First-principles data

Q: What does PBE0 give for Al3PAsSb in Cm (+1.5% biaxial strain in the (001) plane)?
A: The calculated band gap is 2.2 eV.

Q: What does DFT-PBE give for Sc₄GaAl₂N₇ in R3m, #160 (in the unit cell of Sc₄InAl₂N₇)?
A: The calculated band gap is 0.8 eV.

Q: What does DFT-PBEsol give for Pb₃HfTi₂O₉ in Cmmm, #65?
A: The calculated band gap is 2.0 eV.

Q: What does DFT-PBE give for NbWAsP₃ in Cm, #8 (at a pressure of 16 GPa)?
A: The calculated band gap is 0.0 eV.

Task: estimate the DFT-PBE result for GeSi₂P₄ in P2₁/m, #11 (ε_biax = -1.2% in the (100) plane).
Answer: calculated band gap 0.0 eV

Task: estimate the rSCAN result for ordered Ga₀.₅Al₁.₅BAs₃ in Cm, #8 ((001) in-plane biaxial strain of -1.5%, no out-of-plane cell relaxation).
Answer: calculated band gap 0.6 eV

Q: What does GFN1-xTB (tight binding) give for B2NP in P-6m2 (remark: doubtful: it relaxed to a cell whose proportions differ from the given one's by over 8%)?
A: The calculated band gap is 0.7 eV.

Measurements on Rb2SnCl6 (Fm-3m) find an optical gap of 4.42 eV (powder, diffuse reflectance).
Task: estimate the DFT-PBE result for vacancy-ordered double perovskite Rb2SnCl6 in Fm-3m.
Answer: calculated band gap 2.5 eV

Q: What does DFT-PBE give for YCuOS in Pmm2, #25 (at a pressure of 20 GPa)?
A: The calculated band gap is 0.0 eV.

Task: estimate the DFT-PBEsol result for HfNb3N4 in P-6m2 (-2.25% biaxial strain in the (10-10) plane, other dimensions held).
Answer: calculated band gap 0.0 eV

Task: estimate the HSEsol result for chromium(II) selenide in P6₃/mmc, #194.
Answer: calculated band gap 0.0 eV

When CdTe (sphalerite, F-43m) is measured, the band gap is 1.5 eV (at Γ).
Task: estimate the hybrid DFT (HSE06) result for B1 cadmium telluride.
Answer: calculated band gap 0.0 eV

Measurements on MoSe1.5Te0.5 (alloy, P63/mmc) find an optical gap of 1.42 eV (1 layer, photoluminescence peak).
Task: estimate the PBE0@PBE result for ordered MoSe₁.₅Te₀.₅ in P3m1, #156 (at a pressure of 4 GPa).
Answer: calculated band gap 1.5 eV

Task: estimate the RPBE result for ordered AlP₀.₄As₀.₆ in R3m, #160.
Answer: calculated band gap 1.6 eV

Task: estimate the DFT-PBE result for Ni4GeSi3 in Pmc21.
Answer: calculated band gap 0.0 eV

Measurements on SrHfO3 (cubic perovskite, Pm-3m) find a band gap of 6.1 eV.
Q: What does DFT-PBE give for strontium hafnate in Cmcm, #63?
A: The calculated band gap is 4.0 eV.

Q: What does DFT (LDA) give for Ti2NbGe6 in C222?
A: The calculated band gap is 0.0 eV.

Task: estimate the GW (G0W0@PBE) result for GeSi₂ in I4̄m2, #119 (+2% [001] uniaxial strain).
Answer: calculated band gap 0.9 eV

Experimentally, unstrained BaZr0.5Ti0.5O3 (alloy, Pm-3m) has a band gap of 3.3 eV (diffuse reflectance).
Q: What does hybrid DFT (HSE06) give for ordered BaZr₀.₅Ti₀.₅O₃ in P4/mmm, #123 ([001], [100] shear strain component = +2.25%)?
A: The calculated band gap is 3.7 eV.

Q: What does B3LYP give for ordered ScGa₀.₅Al₀.₅O₃ in Cm, #8 (remark: doubtful: the k-points may have missed a band edge, or a crossing of bands)?
A: The calculated band gap is 4.9 eV.

Task: estimate the DFT-PBEsol result for KHfPBr₂ in P6̄m2, #187.
Answer: calculated band gap 0.5 eV

In experiments on SnO (P4/nmm), the band gap is 0.7 eV.
Task: estimate the PBE+D3 result for alpha-SnO in P4/nmm.
Answer: calculated band gap 0.2 eV

Task: estimate the DFT (r2SCAN) result for Nb₅MoN₆ in Amm2, #38.
Answer: calculated band gap 0.0 eV

Task: estimate the HSEsol result for HfSnS₂Se₂ in Pm, #6.
Answer: calculated band gap 0.0 eV